Calculations on orthorhombic ordered Sn0.125Si0.875 [Pmm2, orthorhombic] with HSE06 hybrid DFT (remark: doubtful: the step to a band edge, which was taken from another method's bands, may not hold here) yield a calculated smallest direct gap of 0.905 eV.
With GGA-PBE, we obtain for orthorhombic Li2O7P2Pd [Imma, orthorhombic] (under uniaxial strain of +1.5% in the [100] direction) (remark: doubtful) a direction-averaged hole mass mh (harmonic mean) of 1.444 mₑ.
As measured, CuGaS2 (phase not stated) has a hole mass of 0.69 m_e (average). Calculations on CuGaS2 [P63/mmc] with DFT-LDA yield a direction-averaged hole mass mh (harmonic mean) of 0.573 mₑ, a modulus of rigidity (Hill average) of 21.06 GPa, a Young's modulus (Voigt–Reuss–Hill average) of 58.23 GPa, a C11 of 107.0 GPa and a C12 of 43.78 GPa.
Calculations on cubic Co4TiW [F-43m, cubic] with EAM (force field) yield a modulus of rigidity (Hill average) of 75.80 GPa, a Young's modulus (Voigt–Reuss–Hill average) of 201.2 GPa, a C11 of 273.3 GPa, a C12 of 154.1 GPa, a C44 of 89.05 GPa and a Poisson's ratio νH in the Hill approximation of 0.327.
When Ta (Im-3m) is measured, the bulk modulus is 200 GPa (298 K, isothermal). Calculations on Ta [Im-3m] with GGA-PBEsol yield a bulk modulus B0 of 211 GPa.
Calculations on tetragonal Ba2O6SnTi [P4/mmm, tetragonal] (under uniaxial strain of +2% in the [001] direction) with r2SCAN meta-GGA yield a strain averaged over the two transverse directions of -0.481 %.
With GGA-PBEsol, we obtain for cubic Mn4N [Pm-3m, cubic] (remark: doubtful) a density of states within about 0.2 eV of the Fermi energy of 0.967 states/eV per atom, a spin polarization ratio near the Fermi energy of 59.81 %, a modulus of rigidity (Hill average) of 168.9 GPa, a Young's modulus (Voigt–Reuss–Hill average) of 414.9 GPa, a C11 of 556.0 GPa and a C12 of 104.0 GPa.
With GGA-PBE, we obtain for hcp Cu a density of states within about 0.2 eV of the Fermi energy of 0.326 states/eV per atom and a mean Fermi speed of 9.957 10⁵ m/s.
With MACE-MPA-0 (machine-learned potential), we obtain for trigonal Si11Sn [P3m1, trigonal] a formation enthalpy of 0.06 eV per atom.
With PBEsol+SOC, we obtain for a two-dimensional (2D) nanosheet of HfSTe an electron work function of 5.22 eV.
With GGA-PBEsol, we obtain for ScAl2N3 [P63mc] (+3.38% shear strain between [1-100] and [11-20]) a softest optical mode frequency at q = 0 (negative if unstable) of 73.12 cm⁻¹, a one-third of the trace of the high-frequency dielectric tensor of 5.558 and a mean long-wavelength refractive index of 2.357.
With B3LYP, we obtain for monoclinic Cd4HgMg3Se8 [Pm, monoclinic] (biaxial ε∥ = -1%, (010) plane) a calculated smallest direct gap of 2.265 eV.
In experiments on unstrained AgO (P21/c), the band gap is 1.0 eV (lower end of a quoted experimental range). With HSE06@PBE, we obtain for AgO [P21/c] (+0.8% biaxial strain in the (001) plane) (remark: doubtful: the step to a band edge, which was taken from another method's bands, may not hold here) a calculated energy gap of 0.62 eV.
Calculations on Sc2O2Se [I4/mmm] (at 5 GPa) with GGA-PBEsol yield a direction-averaged hole mass mh (harmonic mean) of 0.458 mₑ.
Calculations on a two-dimensional (2D) nanosheet of Cl2Co (+3.6% in-plane biaxial strain) with r2SCAN meta-GGA yield a calculated energy gap of 1.69 eV.
Experimentally, unstrained CMo (NaCl type, Fm-3m) has a band gap of 0 eV (a metal, no gap). With r2SCAN meta-GGA, we obtain for trigonal CMo [P3m1, trigonal] (biaxial ε∥ = +3%, (0001) plane) a calculated energy gap of 0.00 eV.